Relaxed structures from a DFT study of Ru on Zr's site in PbZrO3 (Pbam)

They can include metastable forms and reference structures, such as a clean host or a free molecule. Learned potentials proposed many of the starting structures, and made any amorphous part.

A periodic cell (O48Pb16RuZr15, charge -4, net moment 2 μB), relaxed in HSE06 with forces of up to 0.10 eV/Å left:
80
Lattice="-5.9157 0 8.2202 5.9157 0 8.2202 0 11.8259 0" pbc="T T T"
O 0.226 2.649 1.914
Ru 0.353 4.622 1.912
O 0.366 6.553 1.92
O -0.318 9.149 1.872
O -0.009 11.804 2.37
Pb 1.766 7.227 3.746
Pb -1.582 4.421 3.837
Pb 1.245 1.776 3.853
Pb -1.097 10.414 4.008
O -1.259 1.743 4.126
O -1.557 7.632 4.077
O 1.281 10.042 4.108
O 1.628 4.054 4.214
O 2.898 5.945 5.914
O -3.103 6.07 5.878
O -0.059 5.849 6.042
O -0.116 11.654 6.013
O -2.964 0.029 6.078
Zr -1.41 7.345 6.14
Zr 1.568 10.351 6.115
O 3.027 11.728 6.066
Zr -1.536 1.512 6.153
Zr 4.336 1.466 6.165
Zr 1.413 4.453 6.2
Zr -4.321 10.351 6.156
O 2.949 2.861 6.341
O -2.97 8.874 6.257
O 0.123 2.804 6.432
O -0.051 8.859 6.436
O -2.93 2.959 6.507
O 2.858 8.783 6.462
Pb -1.144 10.356 7.93
O -4.124 4.845 8.148
Pb -4.211 7.2 8.117
Pb 1.76 7.446 8.081
Pb 4.742 10.293 8.123
O -1.186 1.133 8.226
O 4.682 1.172 8.238
Pb -4.724 1.586 8.167
Pb 1.195 1.646 8.157
Pb 4.338 4.502 8.162
O 4.133 7.037 8.225
O -1.748 7.163 8.205
O -4.696 10.592 8.212
O 1.233 10.603 8.215
O 1.698 4.641 8.251
Pb -1.988 4.387 8.496
O 2.762 8.727 10.003
O 0.208 2.788 10.051
O -0.194 9.083 10.111
O -2.674 2.952 10.178
O 3.127 3.057 10.216
Zr -1.364 7.413 10.224
Zr 4.433 7.439 10.248
O -3.205 8.679 10.221
Zr 1.52 10.336 10.241
Zr -1.491 1.343 10.26
Zr 4.343 1.415 10.267
Zr 1.408 4.439 10.282
O 0.08 5.993 10.314
Zr -4.384 10.342 10.252
O -2.944 11.764 10.379
O 2.997 11.755 10.454
O -2.769 5.942 10.609
O 0.105 0.026 10.66
O 2.933 5.929 10.671
Pb -2.053 4.329 12.056
Pb 1.089 1.456 12.325
O -1.276 1.714 12.345
O 1.329 4.194 12.336
Pb 1.809 7.268 12.342
O -1.472 7.72 12.332
O 1.32 10.023 12.332
Pb -1.06 10.219 12.379
O 0.055 0.02 14.09
Zr 1.45 4.416 14.341
Zr -1.464 7.323 14.322
O -0.011 5.92 14.447
O -0.174 8.993 14.57
O 0.099 2.873 14.719

A periodic cell (O48Pb16RuZr15, charge -4), relaxed in HSE06 with forces of up to 0.12 eV/Å left:
80
Lattice="-5.9157 0 8.2202 5.9157 0 8.2202 0 11.8259 0" pbc="T T T"
O 0.274 2.544 1.831
O -0.316 9.145 1.842
Ru 0.527 4.653 1.994
O 0.571 6.71 1.991
Zr -1.353 7.334 2.027
O -0.008 11.776 2.389
Pb 1.403 1.902 3.686
Pb -1.522 4.382 3.825
Pb 1.79 7.228 3.854
Pb -1.101 10.425 3.999
O -1.37 1.773 4.113
O 0.907 4.236 4.061
O -1.562 7.513 4.086
O 1.284 9.994 4.11
O 2.962 5.825 5.717
O 2.944 2.959 5.885
O -3.096 6.008 5.95
O -0.131 11.655 6.013
O 3.025 11.726 5.995
O -2.972 0.026 6.056
Zr -1.54 1.539 6.135
Zr 4.312 1.477 6.129
Zr 1.368 4.444 6.128
Zr 1.556 10.35 6.121
O 0.026 5.955 6.17
Zr -1.414 7.325 6.198
O -2.982 8.852 6.23
Zr -4.309 10.348 6.157
O 0.102 2.811 6.449
O -2.99 2.958 6.488
O 2.827 8.74 6.469
O -0.085 8.872 6.475
Pb -1.118 10.363 7.962
Pb -4.744 1.586 8.086
O -1.208 1.158 8.235
O 4.613 1.197 8.185
Pb 1.127 1.695 8.184
O 1.654 4.546 8.173
O 4.229 7.019 8.197
O -1.823 7.136 8.247
Pb -4.253 7.375 8.218
Pb 1.778 7.457 8.204
Pb 4.734 10.274 8.181
O -4.679 10.547 8.213
O 1.267 10.61 8.208
O -4.528 4.83 8.252
Pb 4.424 4.439 8.413
Pb -2.239 4.462 8.823
O 0.144 2.832 10.007
O 2.822 8.707 10.03
O -0.113 9.011 10.03
O 3.124 3.046 10.16
Zr 1.418 4.449 10.233
O -3.18 8.681 10.161
Zr 1.561 10.329 10.241
Zr -1.463 1.341 10.279
Zr 4.384 1.413 10.264
O 0.074 5.979 10.315
Zr -1.366 7.435 10.256
Zr -4.373 10.344 10.273
O -2.773 2.881 10.418
O -2.919 11.748 10.41
O 3.055 11.711 10.444
O 2.919 5.923 10.503
O 0.13 0.013 10.616
O -2.684 5.845 10.706
O -1.16 1.681 12.338
O 1.343 4.157 12.316
Pb 1.895 7.31 12.312
O -1.498 7.78 12.321
O 1.32 10.007 12.326
Pb 1.155 1.457 12.38
Pb -1.672 4.417 12.363
Pb -1.055 10.276 12.433
O 0.04 0.009 14.095
O -0.057 5.892 14.185
Zr 1.459 4.448 14.334
Zr -1.45 7.331 14.326
O 0.081 2.854 14.64
O -0.188 8.992 14.55

A periodic cell (O48Pb16RuZr15, charge -3, net moment 3 μB), relaxed in HSE06 with forces of up to 0.11 eV/Å left:
80
Lattice="-5.9157 0 8.2202 5.9157 0 8.2202 0 11.8259 0" pbc="T T T"
O -0.282 9.123 1.839
O 0.277 2.589 1.924
Ru 0.577 4.56 2.067
Zr -1.499 7.477 2.094
O 0.32 6.501 2.166
O -0.018 11.801 2.496
Pb -1.632 4.353 3.867
Pb 1.8 7.345 3.916
Pb 1.172 1.642 3.973
O -1.632 7.661 4.135
O -1.284 1.841 4.15
O 1.487 4.105 4.188
O 1.305 9.973 4.15
Pb -1.097 10.409 4.212
O 2.934 5.92 5.92
O 0.002 11.805 5.866
O -3.018 5.967 5.966
O -2.895 11.796 6.043
O 0.016 5.941 6.107
O 3.054 11.732 6.069
Zr -1.524 1.511 6.201
Zr 4.349 1.509 6.19
Zr 1.412 4.459 6.224
Zr -1.411 7.329 6.209
O -3.148 8.738 6.242
Zr -4.335 10.383 6.204
Zr 1.562 10.381 6.177
O 2.97 2.926 6.312
O -0.176 8.988 6.413
O 0.107 2.852 6.502
O -2.923 2.96 6.532
O 2.816 8.771 6.504
O -1.166 1.104 8.247
Pb 1.18 1.638 8.21
Pb -4.685 1.659 8.199
O -4.282 4.748 8.212
Pb 1.79 7.425 8.162
Pb -1.152 10.234 8.171
Pb 4.726 10.279 8.152
O -4.69 10.612 8.241
O 1.183 10.648 8.237
O 4.685 1.18 8.255
O 1.742 4.639 8.274
O 4.187 7.032 8.253
O -1.743 7.267 8.255
Pb 4.266 4.474 8.387
Pb -4.192 7.263 8.365
Pb -2.044 4.397 8.486
O 2.768 8.755 9.988
O 0.233 2.785 10.088
O -2.675 2.97 10.141
O -0.19 9.073 10.058
O 3.19 3.078 10.212
O -3.217 8.695 10.204
Zr -1.508 1.348 10.287
Zr 4.371 1.389 10.285
Zr 1.414 4.472 10.319
Zr -1.356 7.397 10.309
Zr -4.412 10.348 10.299
Zr 1.523 10.352 10.296
O 0.062 5.966 10.366
O -2.965 11.779 10.434
O 2.967 11.788 10.476
O 3.026 5.865 10.557
O -2.818 5.956 10.553
O 0.066 0.003 10.684
Pb -2.132 4.327 12.058
Pb 1.098 1.508 12.323
O -1.285 1.727 12.355
O 1.484 4.125 12.351
O -1.541 7.744 12.359
O 1.319 9.992 12.351
Pb -1.092 10.324 12.482
Pb 1.822 7.419 12.594
O 0.049 0.004 14.08
O 0.051 5.985 14.301
Zr 1.418 4.45 14.366
Zr -1.448 7.319 14.368
O -0.217 9.024 14.587
O 0.113 2.855 14.69

A periodic cell (O48Pb16RuZr15, charge +4), relaxed in DD-RSH-CAM with forces of up to 0.11 eV/Å left:
80
Lattice="-5.9157 0 8.2202 5.9157 0 8.2202 0 11.8259 0" pbc="T T T"
O 0.517 3.187 1.704
O -0.208 9.004 1.824
O 0.326 5.759 2.136
O 0.086 0.16 2.309
O 1.63 4.18 3.805
Pb -1.84 4.335 3.96
Pb 1.05 1.418 4.136
O -1.299 1.829 4.081
O -1.645 7.672 4.116
O 1.288 10.034 4.1
Pb 1.846 7.56 4.261
Pb -1.11 10.176 4.289
O 0.05 0.055 5.788
O 2.943 5.881 5.789
O -2.987 5.947 5.922
O 2.971 0.004 6.032
O 0.095 5.97 6.11
O -2.921 11.824 6.108
Zr 4.37 1.445 6.175
Zr -1.541 1.486 6.16
O 3.207 3.179 6.197
Zr -4.442 4.429 6.173
Zr -1.393 7.295 6.185
O 2.679 8.674 6.233
Zr -4.352 10.402 6.151
Zr 1.55 10.424 6.176
O 0.207 2.857 6.315
Zr 1.425 4.464 6.266
O -3.218 8.698 6.327
O -0.274 9.055 6.267
O -2.8 3.073 6.457
Pb -4.735 1.432 8.115
Pb 1.778 7.522 8.143
O -1.184 1.306 8.222
O 1.795 4.582 8.224
O -1.766 7.195 8.232
O 4.146 7.213 8.182
Pb -4.06 7.477 8.237
Pb 4.808 10.147 8.155
Pb -1.182 10.253 8.218
O 1.171 10.517 8.197
O -4.73 10.59 8.205
O 4.711 1.47 8.253
Pb 1.094 1.603 8.3
Pb -1.766 4.245 8.32
Pb 4.155 4.245 8.339
O -4.133 4.768 8.366
O -2.822 3.077 10.029
O 0.218 2.851 10.113
O -3.188 8.678 10.053
O 2.759 8.735 10.066
O -0.201 9.002 10.075
O 3.278 3.112 10.18
Zr 4.284 1.3 10.288
Zr -1.6 1.431 10.298
Ru -4.367 4.537 10.282
Zr 1.401 4.514 10.304
O 0.025 5.942 10.345
Zr -1.343 7.426 10.277
Zr 4.319 7.514 10.268
Zr -4.387 10.353 10.274
Zr 1.47 10.378 10.291
O -2.956 5.628 10.403
O -2.948 11.783 10.379
O 2.891 11.808 10.352
O -0.024 0.005 10.545
O 3.088 5.834 10.495
Pb 1.057 1.569 12.3
O -1.299 1.785 12.334
O 1.702 4.167 12.345
O -1.696 7.631 12.289
O 1.285 10.071 12.336
Pb -1.114 10.345 12.403
Pb -1.699 4.369 12.623
Pb 1.823 7.424 12.57
O -0.003 0.022 14.151
O -0.045 5.824 14.174
Zr -1.403 7.312 14.366
O 0.214 2.839 14.503
O -0.215 8.973 14.525

A periodic cell (O48Pb16RuZr15, charge +4), relaxed in DD-RSH-CAM with forces of up to 0.10 eV/Å left:
80
Lattice="-5.9157 0 8.2202 5.9157 0 8.2202 0 11.8259 0" pbc="T T T"
O 0.521 3.288 1.592
O -0.229 9.024 1.844
O 0.296 5.838 2.236
O 0.087 0.162 2.3
O 1.588 4.225 3.902
Pb -1.827 4.328 3.943
O -1.312 1.799 4.088
O -1.647 7.686 4.117
O 1.294 10.061 4.09
Pb 1.072 1.379 4.193
Pb 1.833 7.52 4.3
Pb -1.119 10.182 4.282
O 0.031 0.044 5.831
O 2.982 5.878 5.811
O -2.935 5.937 5.884
O 2.966 11.815 6.036
O 0.143 5.986 6.067
O -2.919 11.779 6.132
Zr 4.362 1.439 6.179
Zr -1.566 1.476 6.154
O 3.186 3.149 6.196
Zr 1.435 4.438 6.211
Zr -1.35 7.271 6.157
O 2.671 8.67 6.25
O -0.295 9.061 6.248
Zr -4.389 10.385 6.164
Zr 1.541 10.405 6.186
O 0.181 2.854 6.309
O -3.28 8.623 6.408
O -2.842 3.054 6.504
Pb -4.734 1.395 8.034
O -1.204 1.316 8.226
O 4.695 1.447 8.25
O 1.791 4.556 8.206
O -1.704 7.161 8.221
O 4.185 7.233 8.186
Pb -3.919 7.373 8.224
Pb 1.813 7.487 8.17
Pb 4.756 10.133 8.171
Pb -1.19 10.268 8.214
O 1.165 10.482 8.207
O -4.778 10.614 8.201
Pb 1.076 1.601 8.292
Pb -1.757 4.231 8.305
Pb 4.129 4.233 8.316
O -4.112 5.041 8.301
O -2.832 3.123 10.047
O -3.231 8.628 9.959
O 0.216 2.846 10.127
O 2.762 8.707 10.077
O -0.229 9.014 10.107
O 3.268 3.089 10.172
Zr 4.276 1.281 10.289
Zr -1.627 1.434 10.292
Zr 1.425 4.495 10.294
Zr -1.32 7.389 10.293
Zr 4.363 7.484 10.277
Zr 1.47 10.346 10.297
Zr -4.429 10.368 10.257
Ru -4.338 4.623 10.36
O 0.067 5.952 10.368
O -2.947 11.759 10.353
O 2.889 11.785 10.359
O -0.013 0.021 10.539
O -2.937 5.737 10.46
O 3.111 5.817 10.462
Pb 1.041 1.539 12.241
O -1.315 1.768 12.328
O 1.709 4.189 12.338
O -1.698 7.671 12.284
O 1.291 10.053 12.35
Pb -1.133 10.303 12.406
Pb 1.816 7.386 12.548
Pb -1.668 4.322 12.599
O 0.027 0.058 14.161
O 0.028 5.912 14.168
Zr 1.475 4.445 14.388
Zr -1.392 7.313 14.366
O 0.172 2.897 14.512
O -0.259 9.024 14.498

A periodic cell (O48Pb16RuZr15, charge +3, net moment 1 μB), relaxed in DD-RSH-CAM with forces of up to 0.12 eV/Å left:
80
Lattice="-5.9157 0 8.2202 5.9157 0 8.2202 0 11.8259 0" pbc="T T T"
O 0.292 3.016 1.868
O -0.173 8.953 1.859
O 0.123 5.723 2.102
Zr -1.394 7.327 2.053
O 0.041 0.088 2.309
O 1.571 4.259 3.937
Pb -1.846 4.247 3.988
O -1.333 1.804 4.098
O -1.61 7.628 4.098
O 1.283 10.027 4.102
Pb -1.101 10.133 4.209
Pb 1.082 1.411 4.261
Pb 1.884 7.562 4.311
O 0.006 0.02 5.845
O 2.952 5.896 5.87
O 2.908 0.033 5.995
O -2.992 5.946 5.981
O -3.004 0.035 6.134
O 0.043 5.941 6.112
Zr -4.372 10.349 6.148
Zr -1.574 1.443 6.153
Zr 4.348 1.425 6.17
O 3.192 3.148 6.188
Zr 1.399 4.485 6.15
Zr -1.415 7.309 6.196
O 2.696 8.677 6.226
Zr 1.54 10.387 6.191
O 0.217 2.819 6.272
O -3.133 8.762 6.314
O -0.251 9.043 6.259
O -2.779 3.088 6.386
Pb -4.753 1.451 8.025
O -1.231 1.392 8.224
O 4.69 1.464 8.23
Pb -1.84 4.233 8.205
O 1.751 4.514 8.199
O -1.74 7.232 8.243
O 4.187 7.26 8.21
Pb -4.064 7.536 8.214
Pb 4.807 10.094 8.232
Pb -1.15 10.229 8.2
O -4.73 10.548 8.218
O 1.207 10.484 8.207
Pb 1.089 1.678 8.27
Pb 4.072 4.226 8.258
O -4.213 4.621 8.335
Pb 1.857 7.486 8.268
O 0.171 2.853 10.119
O -2.882 3.167 10.136
O 2.81 8.718 10.138
O -3.12 8.758 10.071
O -0.155 9.009 10.087
O 3.229 3.112 10.181
Zr 4.316 1.315 10.291
Zr -1.581 1.445 10.296
Ru -4.418 4.475 10.285
Zr 1.373 4.501 10.29
Zr -1.343 7.465 10.283
Zr -4.36 10.391 10.28
Zr 1.542 10.358 10.281
O -2.96 0.006 10.393
O -3.075 5.864 10.444
O -0.006 5.94 10.353
O 2.909 11.823 10.356
O -0.057 0.002 10.543
O 2.984 5.906 10.472
Pb 1.066 1.59 12.348
O -1.317 1.789 12.327
O 1.653 4.189 12.337
Pb 1.915 7.413 12.35
O -1.674 7.635 12.312
O 1.28 10.072 12.327
Pb -1.095 10.393 12.336
Pb -1.775 4.304 12.533
O -0.023 0.018 14.135
O -0.043 5.839 14.237
Zr 1.436 4.476 14.405
Zr -1.373 7.322 14.364
O 0.232 2.801 14.478
O -0.188 8.975 14.568

A periodic cell (O48Pb16RuZr15, charge +2, net moment 2 μB), relaxed in DD-RSH-CAM:
80
Lattice="-5.9157 0 8.2202 5.9157 0 8.2202 0 11.8259 0" pbc="T T T"
O 0.273 3.096 2.042
O 0.183 5.804 2.045
O -0.228 8.979 2.03
Zr -1.251 7.196 2.058
O -0.002 0.085 2.191
O 1.699 4.434 3.969
O -1.371 1.735 4.11
Pb -1.789 4.092 4.141
O -1.643 7.523 4.076
Pb -1.095 10.066 4.088
O 1.255 10.18 4.105
Pb 1.073 1.374 4.292
Pb 1.843 7.416 4.371
O -0.018 0.044 5.944
O 2.963 5.95 5.971
O 2.865 0.04 6.059
Zr 4.317 1.382 6.145
O 3.17 3.131 6.085
O 0.075 5.946 6.099
Zr -1.408 7.28 6.141
O -0.239 9.014 6.143
Zr -1.58 1.373 6.18
O 0.195 2.847 6.155
Zr 1.436 4.463 6.154
O 2.743 8.735 6.171
O -3.145 8.751 6.226
Zr -4.404 10.331 6.155
Zr 1.51 10.345 6.186
O -3.068 0.056 6.267
O -2.768 3.089 6.263
O -2.904 5.883 6.307
Pb -4.772 1.438 7.836
Pb -1.855 4.254 8.115
O -1.281 1.62 8.231
O 4.535 1.679 8.227
Pb 4.176 4.077 8.239
O 1.709 4.289 8.195
Pb -4.017 7.507 8.196
O -1.613 7.542 8.216
O 4.288 7.535 8.243
Pb -1.225 9.987 8.194
Pb 4.78 10.023 8.244
O -4.724 10.263 8.227
O 1.188 10.251 8.223
Pb 1.069 1.76 8.288
O -4.213 4.448 8.341
Pb 1.896 7.539 8.419
O -3.116 8.763 10.142
O 2.975 6.003 10.232
O 2.865 0.043 10.308
Zr 4.327 1.316 10.273
Zr -1.632 1.407 10.27
O 0.248 2.861 10.255
O -2.859 3.17 10.258
O 3.271 3.151 10.269
Ru -4.285 4.518 10.269
Zr 1.469 4.539 10.279
O -2.982 5.87 10.252
O 0.085 5.995 10.285
Zr -1.415 7.335 10.293
O 2.694 8.761 10.258
O -0.252 9.015 10.271
Zr -4.372 10.348 10.279
Zr 1.449 10.434 10.267
O -2.978 11.815 10.315
O -0.023 0.103 10.389
Pb 1.044 1.645 12.144
Pb 1.892 7.599 12.148
O -1.311 1.722 12.322
O 1.717 4.317 12.345
O -1.646 7.61 12.33
Pb -1.195 10.053 12.332
O 1.227 10.163 12.335
Pb -1.821 4.22 12.429
Zr 1.423 4.5 14.387
O 0.021 5.918 14.377
Zr -1.39 7.305 14.406
O -0.254 9.043 14.415
O 0.006 0.092 14.47
O 0.198 2.868 14.472

A periodic cell (O48Pb16RuZr15, charge +1, net moment 3 μB), relaxed in DD-RSH-CAM with forces of up to 0.11 eV/Å left:
80
Lattice="-5.9157 0 8.2202 5.9157 0 8.2202 0 11.8259 0" pbc="T T T"
O -0.165 8.935 1.935
O 0.29 3.039 2.001
O 0.116 5.802 1.955
O 0.031 0.101 2.144
Zr -1.327 7.269 2.09
O 1.65 4.457 3.93
O -1.325 1.742 4.086
O -1.66 7.429 4.08
O 1.281 10.149 4.096
Pb 1.087 1.518 4.248
Pb -1.783 4.107 4.163
Pb -1.099 10.167 4.313
Pb 1.828 7.532 4.362
O -0.02 0.007 5.872
O 3.123 3.082 5.978
O 2.921 5.955 6.044
O -3.118 8.798 6.038
O -3.014 0.039 6.067
O 2.95 0.023 6.09
O 0.216 2.822 6.116
O 0.018 5.903 6.13
O 2.765 8.762 6.117
O -0.22 9.001 6.129
Zr -1.567 1.413 6.188
Zr 4.351 1.456 6.191
O -2.741 3.099 6.156
Zr 1.445 4.488 6.169
Zr -1.435 7.275 6.174
Zr -4.373 10.377 6.2
Zr 1.554 10.393 6.199
O -2.952 5.898 6.309
O -1.287 1.597 8.203
O 4.661 1.603 8.229
O 1.685 4.244 8.178
O 4.274 7.55 8.213
O -1.645 7.575 8.21
O 1.237 10.256 8.211
O -4.704 10.355 8.199
Pb 1.098 1.805 8.292
O -4.283 4.28 8.284
Pb -1.87 4.292 8.256
Pb -1.183 9.977 8.292
Pb 4.781 9.992 8.293
Pb -4.793 1.756 8.356
Pb 1.869 7.505 8.441
Pb 4.147 4.319 8.511
Pb -4.074 7.39 8.471
O 3.021 5.88 10.021
O 0.162 2.892 10.144
O -3.032 5.891 10.058
O -3.134 8.765 10.148
O 3.209 3.111 10.238
O -2.86 3.169 10.24
O 0.035 5.944 10.222
O -0.188 8.951 10.165
O -2.98 0.026 10.279
O -0.029 0.015 10.347
Zr 4.318 1.323 10.285
Zr -1.531 1.379 10.282
Ru -4.402 4.448 10.264
Zr 1.399 4.487 10.313
Zr -1.412 7.342 10.317
O 2.748 8.695 10.254
Zr -4.374 10.401 10.289
Zr 1.481 10.407 10.274
O 2.919 11.81 10.281
O -1.295 1.754 12.299
O 1.705 4.361 12.329
O -1.686 7.516 12.319
O 1.248 10.094 12.307
Pb -1.836 4.166 12.372
Pb 1.854 7.716 12.363
Pb -1.15 10.227 12.546
Pb 1.089 1.531 12.55
O -0.03 0.016 14.062
O 0.245 2.79 14.379
Zr 1.427 4.509 14.379
O -0.009 5.885 14.365
Zr -1.404 7.288 14.391
O -0.241 9.031 14.386

A periodic cell (O48Pb16RuZr15, charge -1, net moment 1 μB), relaxed in DD-RSH-CAM:
80
Lattice="-5.9157 0 8.2202 5.9157 0 8.2202 0 11.8259 0" pbc="T T T"
O -0.158 8.943 1.856
O 0.275 2.812 1.98
Zr -1.33 7.26 2.06
O 0.057 5.88 2.186
O -0.034 11.8 2.3
Pb 1.111 1.735 3.942
Pb 1.814 7.219 3.92
Pb -1.847 4.32 3.976
O -1.295 1.766 4.102
O 1.609 4.181 4.128
O -1.642 7.644 4.107
O 1.293 10.079 4.112
Pb -1.044 10.314 4.188
O -2.988 5.932 5.94
O 2.914 5.941 5.882
O -0.071 11.748 5.938
O -2.982 0.02 6.029
O 2.967 0.009 6.098
O -0.023 5.885 6.1
Zr 1.572 10.395 6.149
Zr -1.535 1.438 6.152
Zr 4.365 1.445 6.183
Zr 1.397 4.481 6.169
Zr -1.406 7.324 6.162
Zr -4.364 10.397 6.18
O 0.212 2.805 6.343
O -2.755 3.072 6.334
O 3.192 3.122 6.275
O -3.161 8.749 6.282
O -0.199 8.982 6.335
O 2.808 8.804 6.447
O -1.212 1.329 8.226
O 4.708 1.453 8.226
Pb 1.106 1.662 8.212
Pb -1.933 4.284 8.233
O -4.256 4.487 8.2
O 1.775 4.514 8.23
O -1.764 7.244 8.216
O 4.198 7.208 8.222
Pb -4.079 7.522 8.238
Pb 1.874 7.583 8.243
Pb 4.797 10.099 8.246
Pb -1.099 10.202 8.171
O -4.695 10.465 8.211
O 1.191 10.525 8.224
Pb -4.734 1.834 8.301
Pb 4.101 4.284 8.27
O 0.186 2.836 10.101
O -2.823 3.067 10.15
O -3.169 8.726 10.101
O 2.764 8.759 10.099
O -0.186 8.972 10.067
O 3.211 3.115 10.171
Zr -1.534 1.416 10.29
Zr 4.355 1.392 10.273
Ru -4.392 4.436 10.287
Zr 1.379 4.487 10.282
Zr -1.396 7.368 10.275
Zr -4.366 10.386 10.286
Zr 1.534 10.391 10.279
O -2.991 0.027 10.365
O 2.922 0.023 10.356
O -0.004 5.917 10.353
O -3.01 5.922 10.513
O 2.985 5.886 10.514
O -0.051 11.797 10.574
O -1.33 1.787 12.333
O 1.661 4.152 12.315
Pb 1.919 7.519 12.338
O -1.671 7.658 12.309
O 1.291 10.029 12.325
Pb -1.923 4.284 12.352
Pb -1.073 10.314 12.391
Pb 1.086 1.601 12.456
O -0.028 11.809 14.042
O -0.04 5.901 14.265
Zr -1.449 7.345 14.346
O 0.235 2.795 14.443
Zr 1.407 4.518 14.371
O -0.217 8.998 14.532

A periodic cell (O48Pb16RuZr15, charge -2), relaxed in DD-RSH-CAM with forces of up to 0.12 eV/Å left:
80
Lattice="-5.9157 0 8.2202 5.9157 0 8.2202 0 11.8259 0" pbc="T T T"
O -0.141 8.965 1.802
O 0.21 2.731 1.965
O 0.065 6.003 2.113
Zr -1.373 7.32 2.074
O -0.053 11.766 2.325
Pb 1.124 1.767 3.852
Pb -1.835 4.432 3.996
Pb 1.857 7.283 4.037
O -1.302 1.753 4.109
O -1.612 7.636 4.1
O 1.278 10.069 4.116
O 1.599 4.171 4.163
Pb -1.055 10.36 4.187
O -2.952 5.912 5.842
O 2.914 5.976 5.891
O -0.08 11.734 5.949
O -2.995 0.05 6.018
O 2.987 0.01 6.074
Zr -1.521 1.453 6.144
O -0.02 5.898 6.095
O -3.108 8.792 6.122
Zr 1.576 10.414 6.142
Zr 4.365 1.472 6.183
Zr 1.399 4.488 6.18
Zr -1.423 7.341 6.205
Zr -4.337 10.383 6.202
O -2.75 3.072 6.349
O 3.194 3.127 6.299
O 0.198 2.827 6.396
O 2.803 8.803 6.389
O -0.169 8.965 6.358
O -1.209 1.306 8.225
O 4.723 1.379 8.209
Pb 1.118 1.666 8.229
O -4.221 4.549 8.162
O 1.793 4.576 8.233
O 4.186 7.222 8.202
O -1.741 7.274 8.223
Pb 1.871 7.599 8.198
Pb -1.085 10.184 8.165
O 1.209 10.533 8.213
O -4.697 10.569 8.206
Pb -4.738 1.807 8.312
Pb -1.915 4.236 8.272
Pb 4.111 4.327 8.331
Pb 4.816 10.156 8.255
Pb -4.199 7.156 8.666
O -0.164 8.991 10.043
O 0.184 2.853 10.055
O 3.178 3.086 10.116
O 2.78 8.767 10.08
O -2.792 3.011 10.156
O -3.15 8.763 10.16
Zr -1.517 1.391 10.285
Zr 4.362 1.416 10.271
Ru -4.389 4.442 10.275
Zr 1.389 4.488 10.284
Zr -1.365 7.389 10.277
Zr -4.357 10.379 10.279
Zr 1.542 10.393 10.28
O -2.995 0.031 10.381
O 2.937 0.007 10.359
O -0.007 5.909 10.353
O -3.027 6.053 10.422
O 3.032 5.837 10.496
O -0.022 11.811 10.561
O -1.319 1.814 12.33
O 1.682 4.133 12.303
Pb -1.986 4.244 12.254
O -1.642 7.658 12.321
O 1.284 10.054 12.32
Pb -1.065 10.311 12.449
Pb 1.115 1.558 12.489
Pb 1.924 7.584 12.469
O -0.013 0.001 14.012
O -0.003 5.916 14.264
Zr 1.428 4.51 14.355
Zr -1.411 7.338 14.36
O 0.249 2.793 14.457
O -0.215 9.036 14.502

A periodic cell (O48Pb16RuZr15, charge -3, net moment 1 μB), relaxed in DD-RSH-CAM with forces of up to 0.13 eV/Å left:
80
Lattice="-5.9157 0 8.2202 5.9157 0 8.2202 0 11.8259 0" pbc="T T T"
O -0.256 9.112 1.841
O 0.338 2.498 1.97
Ru 0.782 4.474 2.087
O 0.301 6.497 2.127
Zr -1.477 7.516 2.108
Zr 1.488 10.375 2.089
O -0.039 11.768 2.507
Pb -1.505 4.33 3.821
Pb 1.745 7.342 3.836
Pb 1.143 1.657 3.976
O 1.314 4.189 4.141
O -1.671 7.541 4.144
O -1.263 1.84 4.159
O 1.284 10.011 4.156
Pb -1.081 10.411 4.279
O -0.052 11.761 5.914
O 2.894 5.934 6.02
O -2.911 0.014 6.064
O 2.984 2.968 6.125
O -3.057 5.98 6.124
O 3.02 11.77 6.088
Zr -1.525 1.533 6.214
Zr 4.332 1.52 6.166
Zr 1.417 4.472 6.225
O -0.016 5.905 6.191
Zr -1.413 7.297 6.242
O -3.139 8.783 6.172
Zr -4.322 10.446 6.21
Zr 1.572 10.41 6.169
O 0.125 2.829 6.439
O -0.185 8.968 6.372
O -2.898 3.006 6.531
O 2.829 8.81 6.47
Pb 1.864 7.553 8.139
Pb 4.778 10.219 8.087
O 4.679 1.302 8.235
Pb -4.732 1.732 8.163
Pb 1.174 1.798 8.239
O 4.238 7.206 8.233
Pb -1.1 10.142 8.171
O -4.687 10.541 8.238
O 1.201 10.503 8.234
O -1.164 1.242 8.257
O 1.675 4.362 8.27
O -4.492 4.537 8.251
O -1.693 7.416 8.276
Pb -2.136 4.35 8.456
Pb -4.216 7.255 8.537
Pb 4.284 4.537 8.576
O 2.76 8.752 10.044
O -0.195 9.064 10.119
O 0.278 2.788 10.188
O -2.645 2.975 10.19
Zr -1.51 1.298 10.279
Zr 4.393 1.367 10.273
O 3.25 3.067 10.257
Zr 1.436 4.487 10.329
O 3.149 5.772 10.322
O 0.058 5.931 10.346
Zr -1.317 7.381 10.314
O -3.271 8.679 10.253
Zr 1.534 10.38 10.302
O -2.865 5.985 10.449
O -2.983 11.787 10.403
O 2.973 11.792 10.432
O 0.067 0.003 10.619
Pb -2.17 4.279 12.032
Pb 1.071 1.615 12.304
O -1.267 1.704 12.334
O 1.546 4.184 12.349
O -1.567 7.68 12.346
O 1.307 10.034 12.357
Pb -1.051 10.264 12.502
Pb 1.824 7.535 12.716
O -0.007 11.781 14.132
O 0.016 5.955 14.281
Zr 1.397 4.477 14.361
Zr -1.458 7.285 14.356
O 0.147 2.805 14.532
O -0.209 9.001 14.51
